- cubic YGaH6 [#225]: DFT-PBEsol volume 14 Å³ per atom
- trigonal MgLaCu2Sb2 [#164]: DFT-r2SCAN volume 22 Å³ per atom
- trigonal Mn3Hg3S4Te2 [#156]: MACE-MPA-0 (machine-learned potential) volume 28 Å³ per atom
- tetragonal SnCd2S2Se [#107]: SevenNet-0 (machine-learned potential) (remark: doubtful: it relaxed to a cell whose proportions differ from the given one's by over 8%) volume 24 Å³ per atom
- Na6SnS4 [P63mc]: DFT-r2SCAN volume 25 Å³ per atom
- rhombohedral COSe [#160]: vdW-DF3-opt1 volume 22 Å³ per atom
- C18H10Te4 [P-1]: DFT (LDA) volume 12 Å³ per atom
- trigonal InScN2 [#164]: rev-vdW-DF2 volume 14 Å³ per atom
- PdCo2Si4 [R-3m]: DFT-PBEsol volume 13 Å³ per atom
- monoclinic GaNbO4 [#12], +1.5% uniaxial strain parallel to [100]: DFT-HSE06 volume 12 Å³ per atom [observed: unstrained GaNbO4 (C2): volume 12.59 Å³/atom (diffraction)]
- Cd3Zn4SSe6 [Cm]: Stillinger-Weber (force field) volume 24 Å³ per atom
- tetragonal NbMo2CrN2 [#99], (001) in-plane biaxial strain of +1%: DFT-r2SCAN (remark: doubtful) volume 12 Å³ per atom
- TaNbW4Mo2 [P-4m2]: DFT-r2SCAN volume 16 Å³ per atom
- rhombohedral Si3Ge5 [#160], (0001) in-plane biaxial strain of +3%: GFN1-xTB (tight binding) volume 24 Å³ per atom
- monoclinic Ag3Al5 [#8], (001) in-plane biaxial strain of +1%: PET-MAD-S 1.6 (machine-learned potential) volume 17 Å³ per atom
- Pb5ZnSe6 [C2/m], +3% uniaxial strain along [001]: DFT-r2SCAN volume 29 Å³ per atom
- tetragonal Ca2MgAg4In3 [#115]: DFT-r2SCAN volume 24 Å³ per atom
- hexagonal Na6CrS4 [#186], antiferromagnetic order between adjacent (0001) planes: DFT-PBEsol volume 22 Å³ per atom
- tetragonal Na4WO5 [#79]: SevenNet-l3i5 (machine-learned potential) volume 13 Å³ per atom
- delta-WC, -1.2% uniaxial strain parallel to [1-100]: r2SCAN+SOC volume 10 Å³ per atom [observed: unstrained WC (P-6m2): volume 10.38 Å³/atom (300 K, diffraction)]
- rhombohedral PdPbBr6 [#166]: r2SCAN+rVV10 volume 32 Å³ per atom
- rhombohedral Hf2GaC [#160]: PET-OMAD-S (machine-learned potential) volume 16 Å³ per atom
- Li2HgBr4 [I-4]: r2SCAN+SOC volume 29 Å³ per atom
- AgNi2IO6 [R3]: PBE0 (remark: not the ground state) volume 12 Å³ per atom